Calculated properties

We ran DFT-LDA on trigonal TaMoS3Te [No. 156] and found that its E_f is -1.0 eV/atom.

We ran SCAN+rVV10 on Na2TeO4 [I4/mmm] (remark: doubtful: the cell isn't fully relaxed) and found that its E_f is -1.6 eV/atom. In experiments on Na2TeO4 (phase not stated), the formation enthalpy is -1.938 eV/atom.

When orthorhombic RuCu [No. 38] is calculated with HSE06 hybrid DFT, the E_f is 0.3 eV/atom.

When PbSnSeTe [P2/m] is calculated with PET-OMat-S (machine-learned potential), the E_f is -0.4 eV/atom.

We ran r2SCAN meta-GGA on orthorhombic MgRuGa [No. 47] and found that its E_f is -0.2 eV/atom.

When monoclinic NbMoGe4 [No. 12] is calculated with DFT (PBEsol), the E_f is -0.3 eV/atom.

When hexagonal Mg2LaCdP3 [No. 194] is calculated with WC (remark: doubtful: it includes the strain energy of another functional's geometry), the E_f is -0.8 eV/atom.

When tetragonal Au4CuSi [No. 123] is calculated with r2SCAN meta-GGA, the E_f is 0.1 eV/atom.

We ran r²SCAN+rVV10 on GeAs2S2Te2 [R3m] and found that its E_f is 0.0 eV/atom.

When M-YTaO4 [C2/c] is calculated with r2SCAN meta-GGA, the E_f is -3.6 eV/atom. When YTaO4 (C2/c) is measured, the formation enthalpy is -2067 kJ/mol (powder, 298 K, oxide melt solution calorimetry).

We ran RPA@r²SCAN on tetragonal TaAl2Cu [No. 123] and found that its E_f is -0.3 eV/atom.

We ran BLYP on monoclinic TaNS [No. 12] (remark: doubtful: it includes the strain energy of another functional's geometry) and found that its E_f is -0.9 eV/atom.

When monoclinic TaNbMo10 [No. 12] is calculated with DFT (PBEsol), the E_f is -0.1 eV/atom.

We ran SCAN+rVV10 on monoclinic PdPt2TeS5 [No. 8] and found that its E_f is -0.5 eV/atom.

When trigonal TlCu3S2 [No. 164] is calculated with r2SCAN meta-GGA, the E_f is -0.3 eV/atom. When TlCu3S2 (C2/m) is measured, the formation enthalpy is -145.8 kJ/mol, or -0.2519 eV/atom (298 K, EMF).

When tetragonal VFe4 [No. 139] is calculated with DFT (PBEsol) (remark: doubtful), the E_f is -0.1 eV/atom.

When rhombohedral Zn6HgSe3Te4 [No. 160] is calculated with DFT-LDA (remark: doubtful: it includes the strain energy of another functional's geometry), the E_f is -0.4 eV/atom.

We ran rev-vdW-DF2 on anti-ReO3-type Na3N and found that its E_f is 0.2 eV/atom.

We ran HSE06 hybrid DFT on tetragonal Y4Au3Cd [No. 123] and found that its E_f is -0.8 eV/atom.

We ran MACE-MPA-0 (machine-learned potential) on Sr6Ir3Zn2Cd [Cm] and found that its E_f is -0.3 eV/atom.

When trigonal SrMgAu2Ga2 [No. 164] is calculated with DFT (PBEsol), the E_f is -0.6 eV/atom.

When tetragonal CaCd3Zn [No. 107] is calculated with AM05, the E_f is -0.2 eV/atom.

We ran SevenNet-0 (machine-learned potential) on Mn3Si [P63/mmc] (remark: not the ground state) and found that its E_f is -0.3 eV/atom. In experiments on Mn3Si (Fm-3m), the formation enthalpy is -114 kJ/mol (298 K).

When tetragonal W5TiAl2 [No. 115] is calculated with DFT (PBEsol), the E_f is -0.1 eV/atom.

When monoclinic Al5P3As2 [No. 8] is calculated with MACE-MPA-0 (machine-learned potential), the E_f is -0.6 eV/atom.

When BaN6 [Fddd] is calculated with PBEsol+D3, the E_f is -0.5 eV/atom. Experimentally, BaN6 (P21/m) has a formation enthalpy of -22 kJ/mol.

We ran optPBE-vdW on In3Ga2As4Sb [R3m] and found that its E_f is -0.2 eV/atom.

We ran r2SCAN meta-GGA on tetragonal Nb5Mo3 [No. 123] and found that its E_f is -0.1 eV/atom.

When Al2PSb [I-42d] is calculated with r²SCAN+rVV10 (remark: doubtful: it includes the strain energy of another functional's geometry), the E_f is -0.4 eV/atom.

We ran PET-MAD-S 1.6 (machine-learned potential) on Fr3CsPt2H4 [Amm2] (remark: doubtful: it relaxed to a cell whose proportions differ from the given one's by over 8%) and found that its E_f is -0.4 eV/atom.

We ran PET-OMAD-S+D3(BJ) (machine-learned potential) on cubic TiRhAs [No. 216] and found that its E_f is -0.9 eV/atom.

When tetragonal Pt4SO3 [No. 121] is calculated with DFT (PBEsol), the E_f is -0.3 eV/atom.